Calculated properties

[r²SCAN] La2Ti2SiO9 in C2/m, Bi dopant on a Ti site (Bi_{Ti}) (site 1 of 2), 1 of 4 replaced: lattice constant a = 17.21 Å, lattice constant b = 5.985 Å, lattice constant c = 7.630 Å, mean distance from the doped site to its 6 nearest neighbours = 2.176 Å, change in volume per atom = 4.408 %
[r2SCAN+SOC] HgZn3Se4 in P3m1: mean electron effective mass = 0.08 electron masses
[WC] Ta3WSe8 in Cm, sheet, 2 layers: density of states within about 0.2 eV of the Fermi level = 0.478 states/eV per atom
[HSE] Mg2ScTaO6 in R3: lattice constant a = 5.200 Å, lattice constant c = 14.04 Å
[GGA-PBEsol] Fe2CoSn in F-43m, In substituting for Sn, 1 in 8: density of states within about 0.4 eV of the Fermi level = 0.753 states/eV per atom, spin polarisation near the Fermi level = -25.67 %, net spin moment of the cell = 42.55 μB, largest spin moment on one atom = 2.720 μB
[HSE] ZrMoO4 in I4_1/amd, (110) facet, 5.3 Å thick: ionization potential = 4.92 eV
[HLE17] Pt2Au, (0001) surface slab, ~14 Å slab cut parallel to {111} of the cubic parent structure, with Ni occupying the outermost Pt sites: density of states within about 0.2 eV of the Fermi level = 1.220 states/eV per atom, spin polarisation near the Fermi level = -60.92 %, largest spin moment on one atom = 0.666 μB
[LDA] rock-salt indium monoselenide: density of states within about 0.4 eV of the Fermi level = 0.437 states/eV per atom
[WC] B5P2As2Sb in R3m, neutral vacancy on the As sublattice (V_{As}) (site 2 of 2), cell size N_atoms = 30 (remark: doubtful: the moment doesn't fit the electron count, so bands are partly filled on this k-mesh): net spin moment of the cell = 0.876 μB, largest spin moment on one atom = 0.042 μB
[HSE] ScTaFe4 in F-43m, Zr dopant on a Ta site (Zr_{Ta}), 1 of 4 replaced: density of states within about 0.4 eV of the Fermi level = 0.310 states/eV per atom, spin polarisation near the Fermi level = 44.00 %, net spin moment of the cell = 31.34 μB, largest spin moment on one atom = 2.914 μB
[r²SCAN] LaAuSi in P-6m2, (11-20) facet, 4.3 Å thick: work function = 3.48 eV
[LDA] Y2ScAu in Imm2, (010) facet, 10.2 Å thick (remark: doubtful: it includes the strain energy of another functional's geometry): surface energy = 1.12 J/m²
[HSE] Sr2PdIn2, (001) film, about 11 Å thick (on the ordered crystal's own axes): calculated band gap = 0.00 eV
[GGA-PBEsol] YbCd2Sb2 in P-3m1, neutral He interstitial (He_{i}), pure-element reservoirs, 30-atom supercell: formation energy = 0.41 eV
[PET-OMat-S (machine-learned potential)] SrFe2NAs in Cmcm, Ni substituting for As, 1 in 6: substitution energy = 2.15 eV
[GGA-PBEsol] Hf2Mo4CN5 in C2, neutral C-on-N antisite (C_{N}) (site 2 of 3), pure-element reservoirs, 36-atom supercell: formation energy = 1.51 eV
[r²SCAN] ZrTa2N4 in Cmcm, As dopant on a N site (As_{N}) (next to 4 Ta), dopant: As, 6.25%: lattice constant a = 3.116 Å, lattice constant b = 10.42 Å, lattice constant c = 10.09 Å, mean distance from the doped site to its 4 nearest neighbours = 2.461 Å, change in volume per atom = 4.594 %
[HSE] Ti4NbGa3 in I4/mcm, (100) surface, 10.1 Å film: calculated band gap = 0.00 eV
[GGA-PBEsol] SrGeSe3 in C2/m (remark: doubtful): mean electronic relative permittivity = 8.114, long-wavelength refractive index (mean over directions) = 2.848
[GGA-PBEsol] Co3IrAl2Ga2 in Pmmm: bulk modulus = 208 GPa
[HSE12] Mg5Rh6Cu in Immm, (001) facet, 13.0 Å thick: calculated band gap = 0.00 eV
[revTPSS] Cu3NiTe3Se in R3m (remark: doubtful: it includes the strain energy of another functional's geometry): formation energy = 0.02 eV per atom
[LDA] VP2O7 in P1, neutral vacancy on the O sublattice (v_{O}) (site 2 of 4), cell size N_atoms = 40: net spin moment of the cell = 4 μB, largest spin moment on one atom = 1.129 μB
[r2SCAN+rVV10] Sc5PdNi4 in P4/mmm, neutral Pd-on-Sc antisite (Pd_{Sc}) (site 1 of 3), pure-element reservoirs, 40-atom supercell (remark: doubtful: it includes the strain energy of another functional's geometry): formation energy = 0.59 eV
[HSE] Te2Se, neutral vacancy on the Te sublattice (V_{Te}) (6-fold site) in a sheet, cell size N_atoms = 48 (remark: doubtful: the cells may differ in a second way, such as a distortion that only some of them made, so their differences needn't come from the stated change): ionization potential = 5.96 eV
[optB88-vdW] InB4Sb5 in Cm: density of states within about 0.4 eV of the Fermi level = 0.093 states/eV per atom
[PET-OMAD-S (machine-learned potential)] La2Pd3AuSb4 in P-4m2, neutral vacancy on the Sb sublattice (V_{Sb}) (site 1 of 3), pure-element reservoirs, 30-atom supercell (remark: doubtful: it relaxed to a cell whose proportions differ from the given one's by over 8%): formation energy = 0.90 eV
[r²SCAN] Nb5Se2 in I4/mmm, freestanding sheet, 1L (remark: doubtful: it includes the strain energy of another functional's geometry): formation energy = -0.51 eV per atom
[WC] Ti3Zn2O in P4_132, (001) facet, 6.7 Å thick (remark: doubtful: it includes the strain energy of another functional's geometry): surface energy = 2.48 J/m²
[GGA-PBEsol] Zr4Zn3Al in P4/mmm, (110) surface, 6.5 Å film: surface energy = 1.76 J/m²
[GGA-PBEsol] Ruddlesden-Popper strontium orthotitanate: calculated band gap = 2.00 eV [lab value: band gap 3.33 eV (Ruddlesden-Popper n=1 layered perovskite, tetragonal, powder, UV-Vis diffuse reflectance)]
[optB86b-vdW] Ge11Si5 in P3m1, neutral Ge vacancy (site 7 of 11), 48-atom cell: calculated gap between filled and empty levels = 0.000 eV